Computed values

gamma-TiAl in P4/mmm, no. 123, pressure: 8 GPa; DFT (PBE); V/N: 15.2 A^3/atom
zinc blende ZnS in F-43m, no. 216, uniaxial [110] strain of +2%; Stillinger-Weber (force field); V/N: 19.9 A^3/atom; vs experiment: unstrained ZnS (F-43m): volume 19.84 Å³/atom (diffraction)
RuAl in P-6m2; DFT-LDA; V/N: 13.4 A^3/atom; vs experiment: RuAl (Pm-3m): volume 13.39 Å³/atom (diffraction)
rhombohedral AlBNAs in R3m, no. 160; PET-OMat-S (machine-learned potential); V/N: 12.7 A^3/atom
CuPt-type InAlP2; DFT (PBEsol); V/N: 22.8 A^3/atom
zinc blende AlP, uniaxial [001] strain of +1.6%; r2SCAN+D4; V/N: 20.4 A^3/atom
tetragonal AlCu in P4/nmm, no. 129; DFT (PBEsol); V/N: 13.3 A^3/atom; vs experiment: AlCu (C2/m): volume 14.03 Å³/atom (diffraction)
rock salt MgO, pressure: 12 GPa; PBE+D3(BJ); V/N: 8.7 A^3/atom; vs experiment: MgO (Fm-3m) at ambient pressure: volume 9.35 Å³/atom (300 K, diffraction)